NaNbN2 (R-3m): theory against experiment

### Lattice constant c
| source | value | notes |
|---|---|---|
| DFT (PBEsol) | 16.89 Å | calculated |
| DFT (r2SCAN) | 16.85 Å | calculated |
| experiment | 16.942 Å | single crystal, single-crystal diffraction |

### Lattice constant a
| source | value | notes |
|---|---|---|
| DFT (PBEsol) | 3.108 Å | calculated |
| DFT (r2SCAN) | 3.125 Å | calculated |
| experiment | 3.144 Å | single crystal, single-crystal diffraction |